DFT results

BaSr3O8 (Immm) / SevenNet-l3i5+D3(BJ) (machine-learned potential) / maximum phonon frequency at Γ (simulation cell): 912.3 cm-1
monoclinic ordered Sn$_{0.3}$Ge$_{0.3}$Si$_{0.4}$ (Cm), neutral vacancy on the germanium sublattice (VGe) (next to 1 Ge and 3 Si), 30-atom cell / r²SCAN / largest host-atom relaxation distance: 2.204 Å
tetragonal Y$_5$PtAu$_4$ (P4/mmm), (110) face, 10.0 Å film / DFT-LDA / density of states within about 0.2 eV of the Fermi energy: 0.770 states/eV per atom
CuGe2P3 (Cc) / PET-OMAD-S (machine-learned potential) / K$_0$: 87 GPa; vs experiment: CuGe2P3 (alloy, F-43m): bulk modulus = 86.7 GPa
cubic Sc$_6$In$_2$N (Fm$\bar{3}$m), (111) face, 5.1 Å film / GGA-PBEsol / calculated bandgap: 0.00 eV
Lu4Hf3O12 (P-1), (001) surface, 12.4 Å film / HSE / calculated minimum vertical band gap: 4.776 eV
monoclinic Nb$_4$Cr$_2$RuPd (Pm) / GGA-PBEsol / density ρ: 9.268 g/cm³ / mean nearest-neighbour distance: 2.517 Å / cell length a: 4.932 Å / cell parameter along the b axis: 5.017 Å / c-axis length: 4.946 Å / β (conventional cell): 90.25 degrees
rhombohedral Na$_2$Sc$_2$Ti$_3$SnO$_{12}$ (R3) / HSE (remark: doubtful: it includes the strain energy of another functional's geometry) / ΔE$_{mix}$ vs. R3 NaScTi$_2$O$_6$ and R3 NaScSn$_2$O$_6$: 18.81 meV/atom